First-principles data

## PbClI [P3m1], keeping the CaClI lattice
HSE06+BSE results
n(589 nm) with excitonic effects: 2.724

## γ-TeO<sub>2</sub>
r2SCAN+rVV10 results
mean atomic volume: 15.1 Å3/atom
measured: volume = 15.23 Å³/atom (diffraction)

## spinel TiS<sub>2</sub>, (110) in-plane biaxial strain of -0.75%
PBEsol results
wavenumber of the lowest-lying optical phonon at the Brillouin zone centre (negative if imaginary): 81.36 1/cm

## In<sub>3</sub>AlPAs<sub>3</sub> [R3m], +3% strain along [1-100], no Poisson relaxation
PBEsol results
strain energy: 7.666 meV per atom
uniaxial stress (+ tensile, − compressive): 3.074 GPa

## GaB<sub>2</sub>N<sub>2</sub>P [I-4m2], (110) in-plane biaxial strain of -1%
PBEsol on HSE06 bands+SOC results
directionally averaged electron mobility at 300 K: 260.8 cm² V⁻¹ s⁻¹
mean electron mobility in the plane of strain at 300 K: 204.6 cm² V⁻¹ s⁻¹
electron mobility perpendicular to the strained plane at 300 K: 373.2 cm² V⁻¹ s⁻¹
Tr(μ<sub>h</sub>)/3 at T = 300 K: 241.0 cm² V⁻¹ s⁻¹
mean mobility of holes parallel to the strained plane at 300 K: 210.5 cm² V⁻¹ s⁻¹
hole mobility μ<sub>h</sub> normal to the plane of strain at 300 K: 302.1 cm² V⁻¹ s⁻¹

## HfSn3S7Se [P3m1]
r2SCAN+rVV10 results
mean atomic volume: 23.3 Å3/atom

## MoNiSi [Imma]
PBEsol results
density of electronic states g(E) within roughly 0.2 eV on either side of the Fermi level: 0.647 states/eV per atom
ħω_p (directional average): 3.324 eV
ρ<sub>0λ</sub> averaged over transport directions: 13.89 10⁻¹⁶ Ω m²

## Al<sub>3</sub>GaSi<sub>2</sub>O<sub>10</sub> [Pnn2]
PBEsol results
transverse wave speed c<sub>T</sub> in a polycrystalline solid: 4.923 km/s
elastic Debye temperature θ<sub>D</sub>: 732.2 K

## Be<sub>2</sub>Hg<sub>2</sub>ZnS<sub>5</sub> [I-4m2], -3.6% strain along [110], no Poisson relaxation
PBEsol results
theoretical smallest direct gap: 1.002 eV

## Sr<sub>2</sub>GaGe [Amm2], keeping the Ca<sub>2</sub>GaGe lattice
PBEsol results
remark: doubtful
electrical resistivity at 300 K: 109.7 uOhm cm

## Ta<sub>2</sub>Nb<sub>2</sub>GeSi [P4mm]
r2SCAN results
density of electronic states g(E) within roughly 0.2 eV on either side of the Fermi level: 0.458 states/eV per atom
ħω_p (directional average): 4.567 eV
intraband plasma frequency ω<sub>p</sub> (E ∥ ab): 5.063 eV
free-carrier plasma energy in the c direction: 3.362 eV
ρ<sub>0λ</sub> averaged over transport directions: 13.58 10⁻¹⁶ Ω m²
in-plane ρ<sub>0</sub> × λ (⊥ c): 11.71 10⁻¹⁶ Ω m²

## Mn<sub>2</sub>N [P6<sub>3</sub>/mmc], under 6 GPa
PET-OMat-S (machine-learned potential) results
mean atomic volume: 8.6 Å3/atom

## A15 V3Sn [Pm-3n]
r2SCAN+SOC results
theoretical VBM–CBM gap: 0.00 eV
measured: band gap = 0 eV (a metal, no gap)

## Ga4AlSb4As [I-4m2]
HSE06 results
wavenumber of the lowest-lying optical phonon at the Brillouin zone centre (negative if imaginary): 49.13 1/cm

## SnSi3 [P-4m2], -3% uniaxial strain along [100]
r2SCAN results
mean atomic volume: 23.0 Å3/atom

## HfNi<sub>4</sub>Cu [F-43m]
PBEsol results
bulk elastic modulus: 206 GPa

## Y<sub>3</sub>CoNi<sub>2</sub> [P4/mmm]
PBEsol+SOC results
theoretical VBM–CBM gap: 0.00 eV

## Tl<sub>3</sub>TeBr [C2/m], keeping the Tl<sub>3</sub>TeCl lattice
PBEsol0 results
theoretical smallest direct gap: 1.591 eV

## LiIn2AsS2 [I-4m2]
r2SCAN results
unit-cell parameter a: 4.140 Å
c: 17.20 Å
density ρ: 4.231 g/cm3
average distance from each atom to its closest neighbor: 2.493 Å

## Cl [P2<sub>1</sub>/c]
QSGW results
theoretical smallest direct gap: 6.323 eV

## Ga2Al5As5P2 [R3m]
r2SCAN results
remark: without LO-TO splitting
top zone-centre optical mode: 448 1/cm

## Pb<sub>2</sub>SnS<sub>2</sub>Te [P-3m1]
PBEsol results
bulk elastic modulus: 53 GPa

## SnMoS<sub>2</sub>Se<sub>2</sub> [P-6m2]
LDA results
C11: 175.5 GPa
C12: 52.00 GPa
C13: 15.37 GPa
C33: 58.30 GPa
C44: -119.0 GPa

## CaF<sub>2</sub> [P4<sub>2</sub>/mnm]
PBEsol results
arithmetic mean of the Voigt and Reuss shear moduli: 23.17 GPa
polycrystalline Young's modulus (Hill): 62.63 GPa
C11: 77.12 GPa
C12: 67.52 GPa
C13: 53.53 GPa
measured: CaF2 (Fm-3m): shear modulus = 42.7 GPa (298 K, ultrasonic pulse superposition), Young's modulus = 114 GPa (single crystal)

## Nb<sub>2</sub>N [R-3m], under 8 GPa
r2SCAN results
remark: without LO-TO splitting
top zone-centre optical mode: 570 1/cm

## ordered In<sub>0.2</sub>Al<sub>0.8</sub>P [I-4]
HISS+SOC results
wavenumber of the lowest-lying optical phonon at the Brillouin zone centre (negative if imaginary): 122.3 1/cm

## Au<sub>3</sub>In [P4/mmm]
r2SCAN results
in-plane ρ<sub>0</sub> × λ (⊥ c): 8.726 10⁻¹⁶ Ω m²
out-of-plane (c-axis) ρλ product: 9.470 10⁻¹⁶ Ω m²

## Ba<sub>3</sub>Eu<sub>3</sub>Ca<sub>2</sub>Mg<sub>4</sub> [I4/mmm]
PBEsol results
remark: not the ground state
bulk elastic modulus: 17 GPa

## Zn3S2Se [P3m1], +1.5% biaxial strain in the (0001) plane
LDA results
mean atomic volume: 19.8 Å3/atom

## In<sub>3</sub>Ga<sub>4</sub>As<sub>7</sub> [R3m]
PBEsol results
theoretical VBM–CBM gap: 0.00 eV

## CdSiBi2 [I-42d], +2% uniaxial strain along [100]
PET-OMat-S (machine-learned potential) results
strain energy: 1.000 meV per atom
uniaxial stress (+ tensile, − compressive): 0.471 GPa

## ordered Zn<sub>0.6</sub>Hg<sub>0.4</sub>Te [R3m]
PBEsol+D3(BJ) results
mean atomic volume: 29.4 Å3/atom